Formula; Symmetry; Case; Method; Remark; Result; observed
W2Mo2Ir3Pt; #35; -; PBEsol; -; "unit-cell parameter a 5.486 Å; lattice parameter b 8.872 Å; c-axis lattice parameter 4.828 Å; density 18.82 g/cc; average nearest-neighbour interatomic distance 2.705 Å"; -
rock-salt InAs; Fm-3m; -4.5% uniaxial strain along [110], other dimensions held; HISS; -; min. optical phonon freq. at Γ (imag. as negative) 89.49 1/cm; -
GeSi5; #119; -; r2SCAN; -; cell volume per atom 20.5 A^3/atom; -
marcasite FeTe2; #58; 1.5 GPa; r2SCAN; -; "G_VRH 83.31 GPa; Hill-averaged Young's modulus 197.7 GPa; Hill-averaged Poisson ratio 0.187; longitudinal wave velocity of the polycrystalline aggregate 5.115 km/s; vt (polycrystal) 3.175 km/s"; -
RbK2NaBr4; #10; biaxially strained by +3% in the (001) plane; AM05; -; "mean high-frequency relative permittivity 2.570; zero-frequency electronic refractive index (directional average) 1.603"; -
Ta2IrPtCu2Al2; P-4m2; -; HISS; -; calculated E_gap 0.00 eV; -
Ca2HgO3; #166; in the Cd2HgO3 lattice; PBEsol; -; min. optical phonon freq. at Γ (imag. as negative) 96.07 1/cm; -
TiZrS3Se; #8; -; optB88-vdW; doubtful: it includes the strain energy of another functional's geometry; heat of formation -1.64 eV/atom; -
Mg3GeSe4; #121; -; PBEsol; -; electron effective mass m* 0.51 m_e; -
zinc-blende CdSe; #216; biaxially strained by +2.4% in the (110) plane, cell otherwise fixed; PET-OMAD-S (machine-learned potential); -; "elastic strain energy 11.16 meV per atom; average in-plane normal stress (+ tensile, − compressive) 2.513 GPa"; -
HfSn3Zr4C2; #69; -; r2SCAN; -; cell volume per atom 19.9 A^3/atom; -
SrLaO4; Cm; -; WC; -; heat of formation -2.46 eV/atom; -
Zr3AuAl3Si2; #189; -; r2SCAN; -; cell volume per atom 17.3 A^3/atom; -
WPt2In; P4/mmm; -; r2SCAN; -; heat of formation -0.26 eV/atom; -
Au3Pd; #69; -; HISS; -; calculated E_gap 0.00 eV; -
TaWMo4; #65; -; r2SCAN; -; "unit-cell parameter a 4.487 Å; lattice parameter b 9.541 Å; c-axis lattice parameter 4.486 Å; density 12.94 g/cc; average nearest-neighbour interatomic distance 2.738 Å; minimum distance from Mo to its nearest neighbors 2.726 Å"; -
BaAg2SnS2Se2; C2; -1% biaxial strain in the (001) plane; r2SCAN; -; "elastic strain energy 0.856 meV per atom; average in-plane normal stress (+ tensile, − compressive) -0.516 GPa"; -
Nb3Se; #223; -; PBEsol; -; "electronic density of states near the Fermi level (within about 0.4 eV) 0.574 states/eV per atom; G_VRH 79.33 GPa; Hill-averaged Young's modulus 206.9 GPa; C11 281.2 GPa; C12 123.9 GPa; C44 79.76 GPa"; -
Zn2SnO4; I41/amd; at 9 GPa; r²SCAN+D3(BJ)-ATM; -; "min. optical phonon freq. at Γ (imag. as negative) -96.69 1/cm; mean high-frequency relative permittivity 4.726; zero-frequency electronic refractive index (directional average) 2.174"; "Zn2SnO4 (Fd-3m): electronic permittivity = 4.06 (film, optical reflectance); Zn2SnO4 (Fd-3m) at ambient pressure: refractive index = 2"
Mg4RhPd; #123; -; HSE06; -; heat of formation -0.57 eV/atom; -
GeClBr; #12; -; HSE06; -; calculated lowest direct band-gap energy E_dir 3.385 eV; -
BaSr3Hf4O12; P4/mmm; -; HSE06; -; calculated E_gap 5.25 eV; -
Sc2GaAlN4; #123; 2.5 GPa; PET-MAD-S 1.6 (machine-learned potential); -; cell volume per atom 10.1 A^3/atom; -
Sc4HfNbCo6; #139; -; PBEsol; -; min. optical phonon freq. at Γ (imag. as negative) 83.34 1/cm; -